PW91 predicts that CaZn2Cu3 (Cmmm) (+1.5% [100] uniaxial strain) has a volume of 16.3 Å³/atom. mBJ gives GeSi7 (I-42m) (-1.5% (001) biaxial strain) a calculated band gap of 1.06 eV. DFT (LDA) gives YCd2Si2 (P-3m1) a volume of 21.1 Å³/atom. PBE+D3(BJ) predicts that PdNb2S3Se3 (Cm) (-1.6% [010] uniaxial strain) has a volume of 19.6 Å³/atom. DFT-PBEsol gives D022 TiAl3 (I4/mmm) (-3% biaxial strain in the (001) plane) a lattice constant a of 3.706 Å, a lattice constant c of 8.661 Å, a density of 3.596 g/cm³, a mean distance to the nearest neighbour of 2.621 Å, a shortest distance from Al to its first shell of neighbours of 2.621 Å and a longest distance from Al to its first shell of neighbours of 2.850 Å. In the lab, unstrained TiAl3 (I4/mmm) shows a density of 3.36 g/cm³. In the lab, unstrained TiAl3 (D0_22, I4/mmm) shows a = 3.84, c = 8.58 Å. PET-OMAD-S (machine-learned potential) gives Pd2GeSi (Pmn21) (-2% biaxial strain in the (010) plane) a volume of 14.9 Å³/atom. TPSS predicts that GaIn2N2As (P3m1) has a density of states within about 0.2 eV of the Fermi level of 0.087 states/eV per atom. DFT-PBEsol gives spinel Y2CdS4 (Fd-3m) a volume of 24.6 Å³/atom. DFT-r2SCAN predicts that Mo3P (trimolybdenum phosphide) (I-42m) ((001) plane strained biaxially by -3.6%, remaining dimensions unchanged) has a density of states within about 0.4 eV of the Fermi level of 0.604 states/eV per atom, an energy relative to the unstrained cell of 81.31 meV/atom and a mean in-plane stress, positive in tension of -27.02 GPa. DFT-PBEsol gives Sr2NbZrO6 (P4/mmm) (at 5 GPa) a calculated band gap of 0.00 eV. RPBE gives MgZnO2 (R3m) (+2.4% (0001) biaxial strain) a calculated smallest direct gap of 1.596 eV. Experimentally, MgZnO2 (alloy, P63mc) has a band gap of 4.5 eV (film). DFT-r2SCAN gives KLaHf2O6 (Pmm2) a calculated smallest direct gap of 4.341 eV. MACE-MPA-0 (machine-learned potential) gives Ca2ScTaO6 (Amm2) (remark: without LO-TO splitting) a highest zone-center phonon of 807 cm-1. revPBE gives rutile titanium(IV) oxide (+0.5% (001) biaxial strain) a lowest optical phonon at the zone centre (negative if imaginary) of -148.1 cm⁻¹, a mean electronic relative permittivity of 7.781 and a long-wavelength refractive index (mean over directions) of 2.789. Experimentally, unstrained TiO2 (rutile, P42/mnm) has an electronic permittivity of 7.37 (weighted mean over directions) and a refractive index of 2.62 (smaller of the two principal indices). DFT (LDA) gives a two-dimensional (2D) nanosheet of BiSbTe3 an electron affinity of 4.51 eV. DFT-PBEsol gives B2CS (R3m) ((11-20) plane strained biaxially by +2.4%, remaining dimensions unchanged) a calculated band gap of 0.80 eV. DFT-PBEsol gives Ti4FeS8 (C2/m) (at 2.5 gigapascals) a volume of 15.6 Å³/atom. Experimentally, Ti4FeS8 (C2/m) at ambient pressure has a volume of 17.82 Å³/atom (diffraction). DFT-PBEsol gives CoB (cobalt monoboride) (P63/mmc) a density of 7.284 g/cm³, a mean distance to the nearest neighbour of 1.955 Å, a lattice constant a of 3.129 Å, a lattice constant c of 3.750 Å and a mean distance from the Co site to its 6 nearest neighbours of 2.035 Å. Measurements on CoB (Pnma) find a density of 7.25 g/cm³ (291 K). DFT-PBE gives HfTiO4 (hafnium titanate) (I-4m2) (-3% (100) biaxial strain) a calculated band gap of 2.24 eV. Experiment gives HfTiO4 (orthorhombic, Pbcn) an optical gap of 3.42 eV (film, annealed, indirect allowed transition, XPS Hf:Ti 0.38:0.62, optical absorption). DFT-PBE predicts that MoReSe4 (P-6m2) (remark: doubtful: it includes the strain energy of another functional's geometry) has a formation energy of -0.33 eV/atom. DFT (LDA) gives wurtzite ZnS (P63mc) a bulk modulus of 87 GPa. Experiment gives it a bulk modulus of 76 GPa (single crystal). HSE06@PBE predicts that Ge3HfO8 (C2/m) has a calculated smallest direct gap of 3.844 eV. DFT-PBE gives B2 NaCl (Pm-3m) a static dielectric constant of 20.9. In experiments on NaCl (Fm-3m), the static permittivity is 5.85. DFT-HSE06 gives Zn4S3Se (P3m1) a calculated smallest direct gap of 2.808 eV. DFT-PBEsol predicts that LiC (Immm) (+4.5% (001) biaxial strain) has a lowest optical phonon at the zone centre (negative if imaginary) of 275.9 cm⁻¹. DFT-r2SCAN predicts that MgCdS2 (P3m1) (+0.5% uniaxial strain along [1-100]) has a volume of 24.0 Å³/atom. PBE+D3 gives Ga2InAlSb4 (P3m1) (remark: without LO-TO splitting) a highest zone-center phonon of 316 cm-1. PET-MAD-S 1.6+D3(BJ) (machine-learned potential) predicts that InGa3Se4 (P3m1) has an elastic constant C44 of 9.40 GPa. DFT-r2SCAN gives rhombohedral trinickel disulphide a density of states within about 0.2 eV of the Fermi level of 0.397 states/eV per atom. DFT-PBE predicts that CoNi2Cu2 (R3m) (-0.5% (0001) biaxial strain) has a strain normal to the (0001) plane of 0.310 %. DFT (LDA) predicts that Si3Se2O4 (C2) (remark: doubtful: it includes the strain energy of another functional's geometry) has a formation energy of -2.08 eV/atom. PET-MAD-S 1.6 (machine-learned potential) gives Ga2NSb (P3m1) (at 5 GPa) a volume of 17.5 Å³/atom.